First-principles data

crystal, space group, expt., theory, volume [Å³ per atom]
triclinic Ag2 Mo2 O7, P-1, volume = 13.36 Å³/atom (diffraction), r²SCAN+rVV10, 12.9
α-BeH2, -, volume = 8.09 Å³/atom (diffraction), DFT (r2SCAN), 7.8
cubic Ce3 Ga1, Pm-3m, -, DFT (r2SCAN), 26.0
monoclinic Ge1 Te5 Zr4, C2/m, -, r²SCAN+rVV10, 27.4
Cs2CdSnTe4, I-42m, -, r²SCAN+rVV10, 38.8
cubic Ge1 Hf1 Ru2, Fm-3m, -, DFT (r2SCAN), 15.0
orthorhombic Ag1 In1 Te3 Zn1, C222, -, DFT (r2SCAN), 32.1
monoclinic Fe3 Pd8, C2/m, -, DFT (r2SCAN), 14.3